Calculations on GaAl2NP2 [Imm2] with PBEsol yield an atomic volume of 17 Å³ per atom.
With BLYP, we obtain for Pb4Bi2O (lead bismuth oxide) [I4/mmm, No. 139] an atomic volume of 32 Å³ per atom.
With PET-OMAD-S+D3(BJ) (machine-learned potential), we obtain for Zn2BeS2Se [I-4m2, No. 119] an atomic volume of 18 Å³ per atom.
With r²SCAN, we obtain for the Ta-W-Ir compound TaWIr6 [P4/mmm, No. 123] an atomic volume of 15 Å³ per atom.
With r²SCAN+rVV10, we obtain for NiPdP (nickel palladium phosphide) [P-62m, No. 189] an atomic volume of 13 Å³ per atom.
Calculations on the Zr-Au-Al compound ZrAu2Al [P63/mmc, No. 194] with HSE06 yield an atomic volume of 18 Å³ per atom.
Calculations on the Hf-Zr-Pd-Zn compound Hf2ZrPd3Zn6 [Imm2, No. 44] with PBEsol yield an atomic volume of 16 Å³ per atom.
Calculations on RbBrF6 [R-3m, No. 166] (+1.5% biaxial strain in the (10-10) plane) with WC yield an atomic volume of 17 Å³ per atom.
Calculations on Zr2CO [R-3m, No. 166] (-0.5% uniaxial strain along [0001]) with OFR2 yield an atomic volume of 12 Å³ per atom.
With PBEsol, we obtain for ZnPdCu2 [P4/mmm] an atomic volume of 13 Å³ per atom.
With optB88-vdW, we obtain for Sc2AgAsSe2 [I-4m2, No. 119] an atomic volume of 28 Å³ per atom.
Calculations on MgIr4Zn2Ga [P4/mmm] with BLYP yield an atomic volume of 15 Å³ per atom.
Calculations on Ga2AgSbSe2 [I-4m2, No. 119] with r²SCAN yield an atomic volume of 26 Å³ per atom.
With HSE06, we obtain for CsRb2ReO4 (cesium rubidium rhenium oxide) [I-4, No. 82] (+1.6% biaxial strain in the (001) plane) an atomic volume of 23 Å³ per atom.
Calculations on MgPt6Ag [Fm-3m] with r²SCAN yield an atomic volume of 15 Å³ per atom.
Calculations on SeO2 [Pmc21, No. 26] with HSE06+D3 yield an atomic volume of 15 Å³ per atom. When SeO2 (P42/mbc) is measured, the volume is 14.65 Å³/atom (173 K, diffraction).